First-principles data

We ran GGA-PBE on cubic NbFe₂Al (Fm3̄m, #225) (lattice parameters set to VFe₂Al values) and found that its magnetic moment is 0.00 μ_B/atom.
When FeCoSi6P6 (P21) is calculated with GGA-PBE, the magnetic moment is 0.07 μ_B/atom.
When trigonal MoVS₄ (P3̄m1, #164) is calculated with DFT-LDA, the magnetic moment is 0.07 μ_B/atom.
When tetragonal Mn₂Fe₂PtNi₅ (P4mm, #99) is calculated with RPBE, the magnetic moment is 1.61 μ_B/atom.
We ran PBE+U on monoclinic KNiSi₂O₆ (C2/c, #15) and found that its magnetic moment is 0.10 μ_B/atom.
When cubic KMoAl₂F₆ (Fm3̄m, #225) is calculated with GGA-PBE, the magnetic moment is 0.30 μ_B/atom.
When cubic GdScIr₄ (F4̄3m, #216) is calculated with r²SCAN, the magnetic moment is 1.17 μ_B/atom.
When double perovskite Ba₂CaOsO₆ (at p = 12 GPa) is calculated with revPBE, the magnetic moment is 0.19 μ_B/atom.
We ran GGA-PBEsol on tetragonal ZrVN₂ (P4/mmm, #123) and found that its magnetic moment is 0.20 μ_B/atom.
We ran GGA-PBEsol on monoclinic Mg₅CuO₆ (Cm, #8) and found that its magnetic moment is 0.08 μ_B/atom.
When CuCo5O8 (F-43m) is calculated with GGA-PBEsol, the magnetic moment is 0.27 μ_B/atom.
When orthorhombic PdNi₂ (Immm, #71) (ferromagnetic (010) planes stacked antiferromagnetically) is calculated with GGA-PBE, the magnetic moment is 0.00 μ_B/atom.
We ran GGA-PBEsol on CoAg2Al (P3m1) (spins alternating (10-10) planes) and found that its magnetic moment is 0.00 μ_B/atom.
We ran r²SCAN on monoclinic CdMnSSe (Cm, #8) (strained +1.2% in shear between [010] and [001]) and found that its magnetic moment is 0.00 μ_B/atom.
We ran GGA-PBEsol on cubic manganese gallium nitride (Pm3̄m, #221) (+1.6% equibiaxial strain in (001)) and found that its magnetic moment is 0.59 μ_B/atom.
When monoclinic InVP₂Cl₂ (Pm, #6) is calculated with DFT-LDA, the magnetic moment is 0.33 μ_B/atom.
When corundum-type chromic oxide is calculated with optB88-vdW, the magnetic moment is 0.00 μ_B/atom.
We ran revTPSS on calcite-type vanadium borate and found that its magnetic moment is 0.40 μ_B/atom. Measurements on VBO3 (R-3c) find a net moment of 0.362 μB/atom (from static magnetisation).
When cubic Pr₃CdC (Pm3̄m, #221) (lattice parameters set to Pr₃AlC values) is calculated with GGA-PBE, the magnetic moment is 1.41 μ_B/atom.
We ran DFT-LDA on tetragonal Fe₂PtNi₉ (P4/mmm, #123) and found that its magnetic moment is 0.89 μ_B/atom.
We ran r²SCAN on Ni2Zn2Ta2O9 (P-3c1) and found that its magnetic moment is 0.00 μ_B/atom.
We ran GGA-PBEsol on tetragonal MnFe (P4/nmm, #129) (-1.5% equibiaxial strain in (001)) and found that its magnetic moment is 1.46 μ_B/atom.
We ran GGA-PBE on hexagonal Ca₃TiCP₂ (P6̄m2, #187) (lattice parameters set to Ca₃TiCAs₂ values) and found that its magnetic moment is 0.00 μ_B/atom.
We ran GGA-PBEsol on VN (Fm-3m) (on the lattice of NbN) (remark: doubtful) and found that its magnetic moment is 0.18 μ_B/atom.
When trigonal VMoSSeTe₂ (P3m1, #156) is calculated with DFT-LDA, the magnetic moment is 0.10 μ_B/atom.
We ran GGA-PBEsol on CrTiNbN3 (P-3m1) (P-3m1 order with 0% unlike pairs) and found that its magnetic moment is 0.35 μ_B/atom.
We ran AM05 on L10 iron platinum and found that its magnetic moment is 1.62 μ_B/atom. When it is measured, the net moment is 1.7 μB/atom.
We ran r²SCAN on CsVO3 (Pbcm) and found that its magnetic moment is 0.00 μ_B/atom.
When rhombohedral TiWCo₃Al₃ (R3̄m, #166) is calculated with SCAN, the magnetic moment is 0.58 μ_B/atom.
When tetragonal FeMnCdPb (P4mm, #99) (at p = 3 GPa) is calculated with WC, the magnetic moment is 1.45 μ_B/atom.
We ran DFT-LDA on orthorhombic MnNi₂Cu (Cmmm, #65) (+1% strain applied along the [100] axis) and found that its magnetic moment is 0.00 μ_B/atom.
When monoclinic HfVSe₄ (P2/m, #10) (+1.5% equibiaxial strain in (100)) is calculated with GGA-PBEsol, the magnetic moment is 0.19 μ_B/atom.